DFT results

Compound; Space group; System; Functional; Remark; Result; measured
Ca6HfSe5S3; Fmm2; -; DFT-r2SCAN; -; "directionally averaged hole effective mass (harmonic mean) 0.569 m_0; maximum zone-centre vibrational frequency of the computational cell 282.3 1/cm; enthalpy of mixing ΔH_mix from the Fm-3m end members Ca6HfS8 and Ca6HfSe8 9.459 meV per atom"; -
copper zinc zirconium selenide (Cu2ZnZrSe4); I-42m; -; MACE-MPA-0 (machine-learned potential); -; volume 23.9 Å3/atom; -
Zr8Se3S; Imm2; -; DFT-PBEsol; -; B0 119 GPa; -
vanadium niobium nitride (VNb5N3); Cm; -; optB88-vdW; -; DOS within ~0.2 eV of EF 0.453 states/eV per atom; -
BeHgZn3S3Te2; Cm; -; DFT-HSE06; -; calculated VBM–CBM gap 1.32 eV; -
yttrium gallium nitride (YGaN2); P2/m; keeping the ScGaN2 lattice; DFT-HSE06; -; calculated minimum vertical band gap 2.115 eV; -
magnesium cadmium selenide (Mg3CdSe4); P-43m; -; DFT-r2SCAN; -; "S-wave velocity of the polycrystalline material 2.105 km s⁻¹; elastic-constant Debye temperature TD 235.3 K"; -
Ta-W-Mo compound Ta2W4Mo; R-3m; -; EAM (force field); -; volume 16.4 Å3/atom; -
Bi3O4Br; P4/mmm; -; DFT (LDA); -; volume 17.2 Å3/atom; Bi3O4Br (Pnna): volume = 19.23 Å³/atom (diffraction)
LiScSTe; P3m1; -; MACE-MPA-0 (machine-learned potential); -; formation energy -1.45 eV/atom; -
Na2ZnSiTe4; I-4; -; r2SCAN+D4; -; "mean electronic dielectric constant ε∞ 5.859; polarization-averaged long-wavelength refractive index 2.420"; -
Rb5AgSOTe; P4mm; -; DFT-r2SCAN; -; volume 40.5 Å3/atom; -
famatinite InGa3As4; -; P = 6 GPa; DFT-PBEsol; -; calculated VBM–CBM gap 0.64 eV; In0.25Ga0.75As (alloy, F-43m): band gap = 1.18 eV (film, strained on GaAs, optical measurement)
In6N5As; P31m; -; SevenNet-0+D3(BJ) (machine-learned potential); -; volume 17.4 Å3/atom; -
Ta-Mo compound Ta2Mo; C2/m; -; DFT-PBEsol; doubtful: it relaxed to a cell whose proportions differ from the given one's by over 8%; intrinsic resistivity at 300 K 10.3 uOhm cm; -
lanthanum copper silicide (La2CuSi); Amm2; -; DFT-r2SCAN; doubtful; "λep 1.466; electronic MFP λe (T = 300 K) 1.136 nm"; -
2H-SnS2; P-3m1; +2.25% shear strain between [0001] and [11-20]; DFT (LDA); -; calculated VBM–CBM gap 1.38 eV; unstrained SnS2 (P-3m1): band gap = 2.17 eV
nickel tungsten selenide (NiWSe4); P2/c; -; DFT-r2SCAN; without LO-TO splitting; ω_max(Γ) 257 1/cm; -
indium aluminum nitride (In4AlN5); Imm2; uniaxial strain ∥ [010]: +1.2%; GFN1-xTB (tight binding); without LO-TO splitting; ω_max(Γ) 475 1/cm; -
Hg3SeTe2; P6_3mc; -; WC; -; volume 32.6 Å3/atom; -
hafnium zirconium rhodium antimonide (HfZrRh2Sb2); R3m; -; LAK; -; formation energy -1.04 eV/atom; -
zirconium silver antimonide (ZrAg5Sb); P4/mmm; -; DFT-PBEsol; -; "lowest optical phonon frequency at Γ (imaginary shown as negative) 60.66 1/cm; ab-plane electron-phonon resistivity at 300 K 31.43 uOhm cm; ρc (phonon-limited, 300 K) 53.55 uOhm cm; λep 0.599; electronic MFP λe (T = 300 K) 3.921 nm"; -
Al2PSb; P3m1; +2% (0001) biaxial strain; DFT-PBEsol; -; lowest optical phonon frequency at Γ (imaginary shown as negative) 64.41 1/cm; -
HfTiRuPtSb2; Cc; uniaxial strain ∥ [010]: +2.4%; DFT-PBEsol; doubtful; static εr 27.0; -